We ran optB86b-vdW on Zr2CdC (space group No. 194) (on the lattice of Zr2InC) and found that its density of states within about 0.2 eV of the Fermi level is 0.737 states/eV per atom.
We ran r²SCAN+rVV10 on Ga4Al2P5Sb (space group No. 156) (on the lattice of Ga4Al2As5Sb) (remark: doubtful: the gap is so narrow that the bands may be crossed or inverted) and found that its theoretical smallest direct gap is 0.020 eV.
When zinc-blende InSb (space group F-43m) is calculated with DFT-r2SCAN, the shear modulus (Hill average) is 22.36 GPa, the Young's modulus (Hill average) is 57.24 GPa, the elastic constant C11 is 63.27 GPa, the elastic constant C12 is 33.42 GPa, the elastic constant C44 is 29.32 GPa and the Poisson's ratio (Hill average) is 0.280. Experimentally, it has a shear modulus of 24.2 GPa (zincblende, isotropic polycrystal average), a Young's modulus of 61.9 GPa (zincblende, isotropic polycrystal average), a C11 of 67.2 GPa (zincblende, 298 K), a C12 of 36.7 GPa (zincblende, 298 K), a C44 of 30.2 GPa (single crystal, 300 K) and a Poisson's ratio of 0.27 (sphalerite).
We ran SevenNet-l3i5 (machine-learned potential) on LaTi2Ir3 (space group No. 123) and found that its formation energy is -0.82 eV/atom.
When Pb3PtS7Te (space group R3m) is calculated with rev-vdW-DF2 (remark: doubtful: differences from other cells or methods may come from unequal k-meshes, smearings or other settings; without LO-TO splitting), the highest zone-center phonon frequency is 306 cm-1.
We ran DFT-HSE06 on ScCuIn (space group P63/mmc) and found that its density of states within about 0.2 eV of the Fermi level is 0.450 states/eV per atom, its shear modulus (Hill average) is 50.93 GPa, its Young's modulus (Hill average) is 126.9 GPa, its Poisson's ratio (Hill average) is 0.246, its longitudinal speed of sound in a polycrystal is 4.825 km/s and its transverse speed of sound in a polycrystal is 2.802 km/s.
We ran DFT-r2SCAN on Al4NAs3 (space group Pmm2) (on the lattice of Ga4NAs3) and found that its mean distance to the nearest neighbour is 2.197 Å and its mean distance from the Al site to its first shell of neighbours is 2.225 Å.
We ran CAM-B3LYP on KNa2TlBrCl3 (space group No. 6) (+3% biaxial strain in the (001) plane) and found that its theoretical smallest direct gap is 7.454 eV, its energy relative to the unstrained cell is 4.683 meV/atom and its mean in-plane stress, positive in tension is 0.843 GPa.
We ran DFT-HSE06 on ScNbMoGa (space group No. 99) (+0.5% biaxial strain in the (110) plane) (remark: without LO-TO splitting) and found that its highest zone-center phonon frequency is 278 cm-1.
We ran DFT-PBEsol on Ca2Cu4Te3Se (space group No. 8) and found that its hole mass (harmonic mean over directions) is 0.206 m_e.
We ran PET-OMAD-S (machine-learned potential) on AuGeSiP3 (space group No. 8) (remark: metallic, and in good metals electrons carry most of the heat; the lattice part leaves out scattering by electrons, so may be too high) and found that its lowest optical phonon at the zone centre (negative if imaginary) is 64.03 cm⁻¹, its mean lattice thermal conductivity at 300 K is 7.483 W/(m K) and its mean lattice thermal conductivity at 300 K with a single isotope of each element is 7.582 W/(m K).
When InAl3P2As2 (space group Amm2) (+2.4% uniaxial strain along [100]) is calculated with GFN1-xTB (tight binding), the energy relative to the unstrained cell is 2.945 meV/atom and the uniaxial stress, positive in tension is 1.713 GPa.